Calculated properties

## cubic CCu₂SiW₃ in Fd-3m, No. 227, (110) facet
r2SCAN results
specific surface energy: 3.0 J/m2

## monoclinic BaSSeSn in P2₁/c, No. 14, (110) facet
r2SCAN+rVV10 results
specific surface energy: 0.4 J/m2

## tetragonal Na₄Si₁₈W₁₁ in P4/nmm, No. 129
r2SCAN+rVV10 results
calculated density: 8.41 g/cm3
energy above the convex hull of competing phases: 37 meV atom⁻¹
cohesion energy: 5.80 eV/atom
electronic DOS g(EF): 0.23 per eV per atom

## triclinic AlGaMg₄Na₂Te₈ in P1, No. 1
r2SCAN+rVV10 results
rigidity modulus: 9 GPa
Young's modulus: 26 GPa

## orthorhombic Ge₁₆KSb₈Te₈Zr₁₆ in Cmmm, No. 65, non-spin-polarized
r2SCAN+rVV10 results
formation energy: -0.8 eV/atom

## trigonal CdO₂Zn in P3m1, No. 156
r2SCAN results
calculated density: 6.26 g/cm3
energy above the convex hull of competing phases: 92 meV atom⁻¹
cohesion energy: 3.41 eV/atom

## rhombohedral LaAlO3 in R-3c
r2SCAN, harmonic results
softest optical mode frequency at the Γ point (r2SCAN, negative for an unstable mode): 33 1/cm
highest zone-centre mode frequency from r²SCAN, neglecting LO–TO splitting: 767 1/cm
lowest phonon frequency at cell-doubling wave vectors from r2SCAN (negative values denote imaginary modes): 88 1/cm
largest imaginary phonon frequency (r2SCAN, given as negative, 0 if none): 0 1/cm
upper limit of the r2SCAN phonon spectrum: 767 1/cm
first moment of the normalized r2SCAN phonon density of states: 374 1/cm

## hexagonal Ru₂SnZn in P6₃/mmc, No. 194
r2SCAN+rVV10 results
formation energy: 0.1 eV/atom

## tetragonal Mo₂TaW₂ in I4/mmm, No. 139, dilute Cu impurity
r2SCAN results
solution energy of Cu: 1.78 eV
solution energy of Cu referenced to its chemical potential at saturation: 1.78 eV
V(cell with one Cu solute) − V(pristine cell): -4.7 Å³
change in heat of solution ΔH_sol on going from the elemental reference to saturation: 0.00 eV

## orthorhombic In₂Pt₃ in Pmma, No. 51
r2SCAN results
incompressibility: 163 GPa

## BaBi2O6 in P-31m
HSE06 results
calculated bandgap: 2.8 eV
experimental value: band gap 1.93 eV (PbSb2O6 type)

## monoclinic Al₂KNaSe₂Te₂ in C2/c, No. 15, (11-1) facet, against: water
r2SCAN+rVV10 results
remark: about 0.6 eV more on a face of like energy; a learned potential puts a cut that couldn't be used 0.15 J/m² lower
VBM depth below vacuum (semi-local functional): 4.79 eV
semilocal EA: 2.27 eV

## monoclinic In₂O₇Si₂ in C2/m, No. 12, face: (1 1 0), atoms: as cut
a search for surface states (r2SCAN) results
calculated energy gap at the crystal face: 2.38 eV

## rhombohedral NaNbO₂ in R-3m, No. 166
PBEsol results
volume per atom: 11 Å³/atom
experimental value: NaNbO2 (P63/mmc): volume 11.01 Å³/atom (diffraction)

## monoclinic CoCu₄Ge in P2₁/m, No. 11, non-spin-polarized
r2SCAN results
volume per atom: 12 Å³/atom

## Li7Pt2Ag9Sn6 in P3m1
r2SCAN results
incompressibility: 72 GPa

## orthorhombic MnMo₂O₁₂Sc₂ in Pbcn, No. 60
r2SCAN results
remark: the magnetic order is undecided
maximum on-site magnetic moment: 0.74 μ_B
μ0M: 0.04 T
ferromagnetic stabilization energy relative to the lowest competing magnetic order: 0.0 meV per magnetic atom

## W2Ge in P4/mmm
r2SCAN results
calculated density: 15.76 g/cm3
electronic DOS g(EF): 0.30 per eV per atom

## tetragonal Co₄Ge₄K₂La in I4/mmm, No. 139
r2SCAN+rVV10 results
maximum on-site magnetic moment: 1.35 μ_B
μ0M: 0.00 T
modulus of the electron spin polarization P(EF): 0.00 %
ferromagnetic stabilization energy relative to the lowest competing magnetic order: -52 meV per magnetic atom

## trigonal As₃Sb₃Se₁₆W₈ in P3, No. 143
HSE06 results
calculated Eg (direct): 1.65 eV
bandgap calculated with spin–orbit coupling (SOC): 1.24 eV

## K2Ge2O5 in P21/c
r2SCAN results
formation energy: -1.9 eV/atom

## orthorhombic GeTe₃ in Pmm2, No. 25, (010) facet
r2SCAN+rVV10 results
specific surface energy: 0.3 J/m2

## monoclinic AlHfMo₈ in C2/m, No. 12
r2SCAN results
incompressibility: 228 GPa

## orthorhombic GeO₄Pb in Pbcn, No. 60
HSE06 results
calculated Eg (direct): 1.35 eV